## AgSb₂F₁₂ (001) (P-1, No. 2)
r2SCAN+rVV10 results
ionisation energy: 10.31 eV

## CrVS3 (P21/m)
r2SCAN meta-GGA results
bulk modulus B_0: 71 GPa

## ScIr2Si2 (I4/mmm), (105) surface
r2SCAN meta-GGA results
specific surface energy: 1.85 J m-2

## CaTb3Mn4O12 (Pm), (001) surface
r2SCAN meta-GGA results
specific surface energy: 1.23 J m-2

## Cr3Si (Pm-3n)
DFT (PBEsol) results
shear modulus: 167 GPa
elastic modulus: 414 GPa
experimental value: shear modulus 137 GPa, Young's modulus 342 GPa (single crystal, Voigt-Reuss mean of ultrasonic elastic constants)

## IrSm₃Ge₂ (Pnma, No. 62)
r2SCAN meta-GGA results
E_form: -0.96 eV per atom

## FeCu₅O₈ (P-1, No. 2)
r2SCAN+U results
volumetric mass density: 5.40 g/cm^3
energy relative to competing phases: 150 meV/atom
density of states at the Fermi level: 0.08 per eV per atom

## BiCaBaF₇ (12-1) (P2₁/c, No. 14)
r2SCAN+rVV10 results
specific surface energy: 0.49 J m-2

## Mg₃K₂S₄ (P2/c, No. 13)
r2SCAN+rVV10 results
theoretical band gap E_g: 3.76 eV

## monoclinic K₂TeBr₆
a learned potential, quasi-harmonic to first order, on a structure that the potential relaxed and DFT didn't results
direction-averaged linear CTE at 300 K (MLIP): 39.5 ppm/K
MLIP-predicted mode-averaged Gruneisen parameter at T = 300 K: 1.37
MLIP-predicted isochoric thermal pressure coefficient at 300 K: 1.70 MPa/K

## SrTeO4 (I41/a)
r2SCAN meta-GGA results
shear modulus: 36 GPa
elastic modulus: 94 GPa

## NbTa₄GeB₂ (I4/mcm, No. 140)
r2SCAN meta-GGA results
volumetric mass density: 13.32 g/cm^3
energy relative to competing phases: 2 meV/atom
atomisation energy per atom: 7.48 eV per atom
density of states at the Fermi level: 0.29 per eV per atom

## MgZn3O4 (Cm)
DD-r2SCANH with spin-orbit coupling results
theoretical band gap E_g: 4.19 eV
experimental value: MgZn3O4 (alloy, P63mc): band gap 3.83 eV (film, optical absorption)

## Ga₂ZnZr (P4/mmm, No. 123)
r2SCAN meta-GGA results
shear modulus: 73 GPa
elastic modulus: 180 GPa

## FeCo7 (Im-3m)
r2SCAN meta-GGA results
largest atomic magnetic moment: 3.00 Bohr magnetons
magnetization: 2.15 T
absolute value of the spin polarization at E_F: 69 %
magnetic energy difference ΔE = E_other − E_FM (lowest-energy other order): 187 meV per magnetic atom

## quadruple perovskite Fe₄Cu₃SrO₁₂
r2SCAN meta-GGA results
magnetic moment per atom: 0.65 μB/atom

## YScSi2O7 (P2/c)
r2SCAN meta-GGA results
shear modulus: 68 GPa
elastic modulus: 178 GPa

## Al₄ZnAs₄Se (R3m, No. 160)
r2SCAN meta-GGA results
electronic contribution to the dielectric constant from r2SCAN: 7.87

## ilmenite SnZnO₃ (0001)
r2SCAN meta-GGA results
ionisation energy: 7.06 eV

## CoO₂ (I4/m, No. 87)
r2SCAN meta-GGA results
magnetic moment per atom: 0.00 μB/atom

## Ge4SeS3 (P-1)
r2SCAN meta-GGA results
E_form: -0.24 eV per atom

## Mn₁₃Cu₁₁O₃₂ (C2/m, No. 12)
HSE06 hybrid DFT results
theoretical E_g^dir: 0.76 eV

## NbZr₃C₄ (R-3m, No. 166)
r2SCAN, at 300 K with vibrations results
equilibrium volume at 300 K (r2SCAN + phonons): 12.68 Å³ per atom

## AlGaZnTe₄ (I-4, No. 82)
HSE06 hybrid DFT results
theoretical band gap E_g: 2.02 eV

## Cu₄Pd₃Mn (Immm, No. 71)
PBEsol+DMFT at 600 K with a fixed double counting, paramagnetic results
DMFT bandgap E_g in the PM phase: 0.0 eV
largest DMFT instantaneous on-site magnetic moment (z component): 4.11 Bohr magnetons
largest long-lived local moment along one axis in paramagnetic DMFT: 4.02 Bohr magnetons

## TiGeO₃ (R-3, No. 148)
GLLB-SC results
theoretical ΔE_g (smallest vertical gap minus band gap, GLLB-SC): 0.46 eV

## Sc4Al2O9 (P21/c)
r2SCAN meta-GGA results
electronic contribution to the dielectric constant from r2SCAN: 3.85

## cadmium thiogallate (Ga₂CdS₄), (103) facet
r2SCAN+rVV10 results
specific surface energy: 0.77 J m-2

## CuGd₂RbTe₄ (Cmcm, No. 63)
r2SCAN meta-GGA results
magnetic moment per atom: 0.00 μB/atom

## Mg5VO6 (C2/m)
r2SCAN+DMFT on the frontier bands at 600 K results
instantaneous local moment √⟨m_z²⟩ from DMFT for the frontier bands: 3 Bohr magnetons

## MoAlB MAB phase (Cmcm)
DFT (PBEsol) results
bulk modulus B_0: 222 GPa
experimental value: bulk modulus 232.9 GPa (layered orthorhombic MoAlB, ceramic, 300 K, resonant ultrasound spectroscopy)

## quadruple perovskite Cr₄Cu₃LaO₁₂
r2SCAN+U, quasi-harmonic to first order results
mean linear thermal expansivity α (r2SCAN+U, T = 300 K): 6.0 ppm/K
mean linear thermal expansion coefficient from 300 to 1000 K calculated with r2SCAN+U: 7.6 ppm/K
r2SCAN+U Grüneisen parameter γ at 300 K: 1.24
thermal pressure coefficient (∂P/∂T)_V at 300 K (r2SCAN+U): 3.88 MPa/K